DFT results

formula & space group & case & functional & result & lab value \\
\hline
hexagonal CsMgCl$_3$ & P6$_3$/mmc, #194 & - & DFT-PBE & lattice constant a 7.434 Å; cell length c 6.261 Å; ρ$_{calc}$ 2.921 g/cm³; mean nearest-neighbour distance 2.760 Å; shortest interatomic distance 2.520 Å & a = 7.26, c = 6.18 Å (single crystal, single-crystal X-ray diffraction), density = 3.09 g/cm³ (hexagonal, CsNiCl3 type, single crystal, X-ray density) \\
ordered AlP$_{0.5}$Sb$_{0.5}$ & P3m1, #156 & - & DFT-PBEsol & lattice constant a 4.095 Å; cell length c 6.773 Å; ρ$_{calc}$ 3.490 g/cm³; mean nearest-neighbour distance 2.452 Å; mean separation ⟨d⟩ between phosphorus and its 4 closest neighbors 2.438 Å & - \\
ZrSiC$_2$ & P3m1, #156 & - & DFT-PBE & lattice constant a 3.342 Å; cell length c 11.13 Å & - \\
LiNbO3-type TiFeO$_3$ & - & Ge$_\text{Fe}$, 1-in-8 replacement & DFT-PBE & lattice constant a 5.164 Å; cell length c 13.79 Å; average bond length at the dopant site (6 nearest neighbors) 2.224 Å; relative change in volume per atom 1.870 % & - \\
YN & - & slab model of the (001) surface, around 15 Å in thickness & DFT-PBEsol & lattice constant a 3.433 Å; mean nearest-neighbour distance 2.362 Å; vertical height h between the lowest and highest atoms 12.02 Å & - \\
ordered Na$_{0.5}$Li$_{0.5}$NbO$_3$ & R3, #146 & W$_\text{Nb}$ (3-fold site), 1-in-8 replacement & DFT-PBEsol & lattice constant a 5.269 Å; cell length c 14.77 Å; average bond length at the dopant site (3 nearest neighbors) 1.893 Å; relative change in volume per atom -0.432 % & - \\
InS & P6$_3$/mmc, #194 & - & PBE+D3(BJ) & lattice constant a 3.869 Å; cell length c 16.12 Å; ρ$_{calc}$ 4.667 g/cm³; mean nearest-neighbour distance 2.528 Å; average interlayer spacing 8.062 Å & InS (Pnnm): density = 5.18 g/cm³ \\
InAlO3 & C2/m & - & DFT-PBEsol & lattice constant a 12.84 Å; cell parameter along the b axis 3.172 Å; cell length c 5.924 Å; ρ$_{calc}$ 5.325 g/cm³; mean nearest-neighbour distance 1.843 Å; conventional unit cell angle β 101.2 degrees & - \\
MgHf$_2$O$_5$ & Cmcm, #63 & - & DFT-PBE & lattice constant a 3.970 Å; cell parameter along the b axis 10.35 Å; cell length c 10.47 Å; ρ$_{calc}$ 7.126 g/cm³; mean nearest-neighbour distance 2.023 Å; shortest interatomic distance 1.979 Å & - \\
AgCuAl6 & Pmmm & Zn substituting for Cu, 1 in 4 & DFT-PBE & lattice constant a 2.864 Å; cell parameter along the b axis 5.728 Å; cell length c 7.832 Å; average bond length at the dopant site (12 nearest neighbors) 2.801 Å; relative change in volume per atom 0.758 % & - \\
Ga$_2$AlN$_2$P & P3m1, #156 & Zn$_\text{Al}$ (3-fold site), 1-in-6 replacement & DFT-PBEsol & lattice constant a 3.341 Å; cell length c 16.93 Å; average bond length at the dopant site (3 nearest neighbors) 2.130 Å; relative change in volume per atom -0.162 % & - \\
SnGeS2 & Pmc21 & - & rev-vdW-DF2 & lattice constant a 3.842 Å; cell parameter along the b axis 4.333 Å; cell length c 10.92 Å; ρ$_{calc}$ 4.668 g/cm³; mean nearest-neighbour distance 2.498 Å; average interlayer spacing 5.459 Å & - \\
Pt$_3$SeS$_5$ & P3m1, #156 & - & PBE+D3(BJ) & lattice constant a 3.609 Å; cell length c 14.10 Å & - \\
Ru$_2$Cu$_3$Al$_5$ & C2/m, #12 & - & DFT-PBEsol & lattice constant a 12.54 Å; cell parameter along the b axis 4.202 Å; cell length c 5.109 Å; conventional unit cell angle β 104.8 degrees & - \\
Al$_6$P$_4$SbAs & Cm, #8 & - & DFT-PBEsol & lattice constant a 6.876 Å; cell parameter along the b axis 11.91 Å; cell length c 6.876 Å; ρ$_{calc}$ 3.017 g/cm³; mean nearest-neighbour distance 2.397 Å; conventional unit cell angle β 109.4 degrees & - \\
ordered Cd$_{0.25}$Hg$_{0.75}$Te & P$\bar{4}$3m, #215 & - & DFT-PBE & lattice constant a 6.648 Å & - \\
ordered WS$_{1.5}$Se$_{0.5}$ & P3m1, #156 & Cl$_\text{Se}$, 1-in-4 replacement & rev-vdW-DF2 & lattice constant a 3.185 Å; cell length c 12.62 Å; average bond length at the dopant site (3 nearest neighbors) 2.519 Å; relative change in volume per atom -0.673 % & - \\
RuCuAl$_2$ & P4/mmm, #123 & - & DFT-PBEsol & lattice constant a 3.040 Å; cell length c 5.648 Å; ρ$_{calc}$ 6.954 g/cm³; mean nearest-neighbour distance 2.561 Å; shortest interatomic distance 2.550 Å & - \\
Ti2Ni2GeSi & P21/m & - & DFT-r2SCAN & lattice constant a 6.184 Å; cell parameter along the b axis 3.679 Å; cell length c 7.043 Å; ρ$_{calc}$ 6.504 g/cm³; mean nearest-neighbour distance 2.407 Å; conventional unit cell angle β 90.52 degrees & - \\
CaMgS2 & R-3m & In substituting for Mg, 1 in 7 & DFT-PBEsol & lattice constant a 3.860 Å; cell length c 18.80 Å; average bond length at the dopant site (6 nearest neighbors) 2.767 Å; relative change in volume per atom 2.135 % & - \\
1T-HfS2 & P-3m1 & - & r2SCAN+D3(BJ) & lattice constant a 3.620 Å; cell length c 5.865 Å & a = 3.635, c = 5.837 Å (octahedral coordination) \\
L10 CoPt & - & - & DFT-PBEsol & lattice constant a 2.658 Å; cell length c 3.657 Å & a = 2.691, c = 3.684 Å (diffraction) \\
LiAg$_3$O$_2$ & Ibam, #72 & - & DFT-PBEsol & lattice constant a 5.921 Å; cell parameter along the b axis 9.800 Å; cell length c 5.638 Å & a = 5.974, b = 9.945, c = 5.694 Å (diffraction, on the paper's own axes) \\
ordered Hg$_{0.125}$Zn$_{0.875}$S$_{0.75}$Te$_{0.25}$ & P3m1, #156 & - & DFT-PBEsol & lattice constant a 3.950 Å; cell length c 26.03 Å & - \\